Computed values

According to PBEsol against the same mixture, CrB3P5 (P3m1) (compare: mixture) has a formation energy with respect to competing phases (PBEsol) of 39 meV per atom. According to DFT (PBE), NiBrCl (R3m) has a magnetization M of 0.00 μB/atom. At the the RPA on the volume (on PBEsol's orbitals) level, Cs4HgBi2 (R-3m) shows a volume in the random-phase approximation of 55.29 Å^3/atom. At the DFT (PBE) level, DyAuGa (Pnma) shows an average volume per atom of 20.9 Å^3/atom. At the DFT (PBE) level, RbAuI2 (R-3m) shows a calculated smallest valence-to-conduction band separation at the same k-point of 3.43 eV. According to r2SCAN+U, Li3VTe2O9 (P-1) has a magnetization M of 0.00 μB/atom. At the DFT (r2SCAN) level, Zr3Se4S2 (C2/m) shows a mass per unit volume of 4.62 g/cm³, a signed distance to the hull of all other phases (positive above) of 1 meV per atom and a cohesive energy (E_coh) of 5.32 eV atom⁻¹. According to r2SCAN+D4, H2Cl2O5 (Cm) has a magnetization M of 0.00 μB/atom. According to DFT (PBEsol), ScZr2CS2 (P63mc) has an average volume per atom of 15.7 Å^3/atom. At the DFT (r2SCAN) level, Na3PO4 (I-42m) shows a calculated smallest valence-to-conduction band separation at the same k-point of 4.73 eV. At the DFT (r2SCAN) level, NbCrB4 (P6/mmm) shows a formation energy per atom of -0.57 eV atom⁻¹. At the DFT (r2SCAN) level, VCoSbAs (P3m1) shows a magnetization M of 0.00 μB/atom. According to r2SCAN+U, CoPa2O6 (C2/m) has a mass per unit volume of 9.20 g/cm³ and a signed distance to the hull of all other phases (positive above) of -4 meV per atom. According to DFT (PBE), AgCl3 (R-3c) has a formation energy per atom of -0.17 eV atom⁻¹. According to DFT (r2SCAN), Mn2Co4GaP (R-3m) has a mass per unit volume of 8.36 g/cm³, a signed distance to the hull of all other phases (positive above) of 22 meV per atom, a cohesive energy (E_coh) of 4.28 eV atom⁻¹ and a density of states at the Fermi level of 0.33 per eV per atom. According to GW (G0W0 from r2SCAN), MgSiF6 (R-3) has a calculated band gap of 13.75 eV. At the hybrid DFT (HSE06) level, ordered Cs0.5Li0.5Si (Fd-3m) shows a calculated smallest valence-to-conduction band separation at the same k-point of 1.17 eV. According to hybrid DFT (HSE06), Pt2AlIBr6 (P-1) has a calculated band gap of 2.13 eV. At the DFT (r2SCAN) level, FeCo2Ni (Fm-3m) shows a formation energy per atom of -0.02 eV atom⁻¹. As measured, CaO2 (I4/mmm) has a formation enthalpy of -157.4 kcal/mol. According to DFT (r2SCAN), CaO2 (Pnma) has a formation energy per atom of -2.07 eV atom⁻¹. At the DFT (r2SCAN) level, Mg13Ni2Pb2 (I4/mmm) shows a magnetization M of 0.00 μB/atom. According to DFT (r2SCAN), Rb2MnBr6 (Fm-3m) has a maximum local moment m_max of 3.18 Bohr magnetons, a volume magnetization μ_0M of 0.00 T and a ferromagnetic stabilization energy relative to the lowest competing magnetic order of -4 meV per magnetic atom. According to DFT (r2SCAN), Eu2MgIn (Fm-3m) has a formation energy per atom of -0.38 eV atom⁻¹. At the DFT (PBE) level, CsCrON (Imma) shows a formation energy per atom of -1.06 eV atom⁻¹. At the hybrid DFT (HSE06) level, Cu2ZnB2S5 (P21) shows a calculated smallest valence-to-conduction band separation at the same k-point of 2.07 eV. According to HSEsol, RbCdSb (Pnma) has a magnetization M of 0.00 μB/atom. At the DFT (PBE) level, V2O(PO4) (I41/amd) shows a bulk modulus K of 163 GPa. According to r2SCAN+rVV10, Gd2Mg3Au5 (R-3m) has an average volume per atom of 20.2 Å^3/atom. According to AFQMC on cohesion (against r2SCAN), ZnAs2 (I4122) has a change in cohesive energy on going from DFT to auxiliary-field QMC of -0.04 eV atom⁻¹. At the PBE force theorem, Monte Carlo level, TaMnNi2 (I-4m2) (transition: Curie) shows a T_C from force-theorem J_ij of 612 K. As measured, Na2CO3 (C2/m) has a volume of 11.39 Å³/atom (110 K, diffraction). According to DFT (PBE), monoclinic Na2CO3 has an average volume per atom of 12.0 Å^3/atom. At the DFT (r2SCAN) level, Ti6GeSb (Pm-3) shows a magnetization M of 0.68 μB/atom.